Computed values

We ran HSE06@PBE on a two-dimensional structure of BiSbSe2Te (No. 166) (2 layers) and found that its valence band maximum below the vacuum level is 5.4 eV.

We ran PBE+D3 on a two-dimensional structure of Ga2Sb4Se6Te3 (No. 8) (2 layers) (remark: doubtful) and found that its valence band maximum below the vacuum level is 4.4 eV.

Measurements on Sb2Se3 (Pnma) find a smallest direct gap of 1.17 eV (orthorhombic, 298 K). When Sb2Se3 (No. 62) is calculated with PBE+D3(BJ), the calculated minimum direct energy gap is 0.818 eV.

We ran PBEsol on the (110) surface of Li (Fm-3m) (6.1 Å film) and found that its mean nearest-neighbor separation is 2.996 angstrom, its z_max − z_min of the slab's atomic positions is 4.579 angstrom and its shortest nearest-neighbor distance is 2.996 angstrom.

When a neutral S vacancy (site 2 of 3) in Zn2SSe (P3m1) (36-atom cell, from the pure elements) is calculated with PET-OMat-S (machine-learned potential), the energy of formation is 3.5 eV.

When a neutral Bi-on-Se antisite (3-fold site) in a sheet of AgP2BiSe6 (30-atom cell, from the pure elements) is calculated with r2SCAN (remark: doubtful: it includes the strain energy of another functional's geometry), the energy of formation is 1.3 eV.

We ran HSE06@PBE on ordered Sn0.5Ge0.5S0.5Te0.5 (No. 160) and found that its calculated minimum direct energy gap is 0.259 eV.

We ran PET-OMat-S (machine-learned potential) on the (11-20) face of BGaSb2 (No. 156) (4.0 Å film) and found that its E_surf is 0.4 J/m2.

Experiment gives bulk AlCu (C2/m) a band gap of 0 eV (metallic, no gap). We ran PBE+rVV10L on the (10-10) face of AlCu (No. 166) (4.8 Å film) and found that its calculated band gap is 0.0 eV.

Measurements on bulk S2Sn (CdI2 type (C6), P-3m1) find a smallest direct gap of 2.88 eV (direct transition, optical absorption). When the (110) face of S2Sn (No. 122) (6.1 Å film) is calculated with PBEsol, the calculated minimum direct energy gap is 1.175 eV.

We ran revTPSS on the (11-20) face of ordered ZnS0.5Te0.5 (No. 160) (8.1 Å film) and found that its valence band maximum below the vacuum level is 5.5 eV.

Measurements on Cd0.5Zn0.5Se (alloy, F-43m) find a band gap of 2.1 eV (experimental value quoted from Adachi's 2009 compilation). We ran HSE06@PBE on ordered Cd0.5Zn0.5Se (No. 156) and found that its calculated band gap is 1.6 eV.